First-principles data

compound & space group & system & expt. & method & remark & result \\
\hline
(100)-oriented intermetallic LaScPt2Zn surface & I-4m2 & film thickness 8.1 Å & - & HSE & - & work function 3.4 eV \\
titanium tungsten boride TiWB2 & Amm2 & (110) slab, film thickness 4.4 Å & - & HSE & - & calculated energy gap 0.0 eV \\
MgZn4SeTe4 & Cm & - & - & RS-DDH & - & calculated energy gap 1.6 eV \\
Hf2ZrC2N & P3m1 & - & - & MS-B86bl & - & density of states within about 0.2 eV of the Fermi energy 0.160 states/eV per atom \\
calcium cadmium oxide Ca2CdO3 & Immm & (001) slab, film thickness 5.0 Å & - & r²SCAN & - & specific surface energy 1.8 J/m2 \\
tantalum niobium nitride Ta4Nb3N7 & P-6m2 & - & - & N12 & - & bulk modulus 355 GPa \\
barium aluminum germanide Ba3Al2Ge2 & Immm & (100) slab, film thickness 4.3 Å & - & GGA-PBEsol & - & density of states within about 0.2 eV of the Fermi energy 1.112 states/eV per atom \\
(100)-oriented intermetallic Au5Ag4 surface & I4/mmm & film thickness 4.3 Å & - & HSE & doubtful: it includes the strain energy of another functional's geometry & specific surface energy 1.0 J/m2 \\
C15 TiCo2 & - & K replacing Ti, 1 out of 8 & - & vdW-DF2 & - & density of states within about 0.4 eV of the Fermi energy 1.533 states/eV per atom \\
titanium iron sulfide Ti3FeS6 & P-31c & neutral Fe vacancy, 40 atoms/cell & - & r²SCAN & - & density of states within about 0.4 eV of the Fermi energy 0.428 states/eV per atom; spin polarization near the Fermi level -32.52 %; cell spin magnetic moment 11.73 μB; highest spin magnetic moment among all atomic sites 3.466 μB \\
intermetallic NiAu5 & - & (100)-oriented slab, t_film ≈ 13 Å, surface ∥ parent {100}_tet & - & HSEsol+SOC & - & density of states within about 0.2 eV of the Fermi energy 0.370 states/eV per atom \\
Y4AsSe3 & I4/mmm & Bi replacing Y (next to 2 As and 4 Se), 1 out of 16 & - & HSE & - & density of states within about 0.4 eV of the Fermi energy 0.323 states/eV per atom \\
(110)-oriented intermetallic Nb4Pt surface & C2/m & film thickness 13.0 Å & - & GGA-PBEsol & - & work function 4.2 eV \\
Cu2ZnGeTe4 & I-4 & P replacing Cu (site 2 of 2), dopant: P, 12.5% & - & HSE & - & calculated ε(lowest unoccupied) − ε(highest occupied) 0.000 eV \\
intermetallic Fe5Pt3 & Cmmm & - & - & r²SCAN & - & density of states within about 0.4 eV of the Fermi energy 0.659 states/eV per atom; spin polarization near the Fermi level -59.79 %; highest spin magnetic moment among all atomic sites 3.204 μB \\
Ti2Mo2Rh & I4/mmm & (110) surface, 8.8 Å film & - & BEEF-vdW & - & density of states within about 0.2 eV of the Fermi energy 0.873 states/eV per atom \\
YSc2In3N6 & Pmmm & - & - & DD-r²SCANH & - & calculated largest energy gap near the Fermi level 1.251 eV; calculated ε(lowest unoccupied) − ε(highest occupied) 1.251 eV \\
La2Rh4Ga3Al & C222 & - & - & r²SCAN+D3(BJ)-ATM & - & density of states within about 0.4 eV of the Fermi energy 0.519 states/eV per atom \\
Ba3SrTiCoO8 & Amm2 & - & - & GGA-PBEsol & - & mean bond length at the Ba site for 9-fold coordination 2.730 angstrom \\
Hg10SSeTe8 & P1 & - & - & r²SCAN & - & a 4.587 angstrom; lattice parameter b 7.920 angstrom; lattice constant c 18.86 angstrom \\
lutetium bismuth oxide LuBiO3 & Pnma & Ti replacing Bi, dopant: Ti, 12.5% & - & HSE & - & a 6.044 angstrom; lattice parameter b 8.236 angstrom; lattice constant c 5.728 angstrom; average distance from the impurity site to the 3 nearest atoms 1.840 angstrom; volume change per atom -1.433 % \\
Zr8Zn4InGa3 & Immm & - & - & MACE-MPA-0 (machine-learned potential) & - & Debye temperature from elastic constants 311.7 K \\
SrCuPtGe2 & I-4m2 & (100) surface, 12.9 Å film & - & HSE & - & density of states within about 0.2 eV of the Fermi energy 0.340 states/eV per atom \\
barium iron tin oxide Ba3Fe2SnO9 & P4/mmm & neutral Ba vacancy (site 2 of 2), pure-element reservoirs, 30-atom supercell & - & r²SCAN & - & E_form 9.8 eV \\
hafnium zirconium titanium selenide Hf3ZrTiSe10 & Cm & free-standing 2D crystal, 1L & - & r²SCAN+D3(BJ) & - & E_form -1.4 eV atom⁻¹ \\
Pb3TeSeBr2 & P-1 & - & - & optPBE-vdW & doubtful: it includes the strain energy of another functional's geometry & Pb3Te2Br2–Pb3Se2Br2 mixing energy (C2/m endmembers as reference) 8.137 meV per atom \\
Sr2Au2Sb & Immm & (100) surface, 11.4 Å film & - & mBEEF & - & density of states within about 0.2 eV of the Fermi energy 0.278 states/eV per atom \\
IrSF & R3m & I substituting for S, 1 in 16 & - & HSE06+D3(BJ) & doubtful: it includes the strain energy of another functional's geometry & substitutional energy 2.8 eV \\
α-tungsten(VI) oxide & P4/nmm & - & - & PET-OMat-S (machine-learned potential) & doubtful: this method may have relaxed the cell to another structure than the given one & C11 29.03 GPa; C12 -105.5 GPa; C13 281.5 GPa; C33 394.2 GPa; C44 85.01 GPa \\
Mo3S3SeTe2 & Cm & - & - & HSE06+D3(BJ) & - & calculated largest energy gap near the Fermi level 1.163 eV; calculated ε(lowest unoccupied) − ε(highest occupied) 1.163 eV \\
L10 CoNi & P4/mmm & - & CoNi (alloy, Fm-3m): ordered moment 1.8 μB (for Co, neutron diffuse scattering) & GGA-PBEsol & - & density of states within about 0.2 eV of the Fermi energy 1.091 states/eV per atom; mean carrier speed at the Fermi energy 3.263 10⁵ m/s; spin polarization near the Fermi level -73.30 %; highest spin magnetic moment among all atomic sites 1.743 μB \\
lithium uranium telluride Li2UTe3 & C2/m & - & - & PET-OMat-S+D3(BJ) (machine-learned potential) & - & atomic volume 26 Å³/atom \\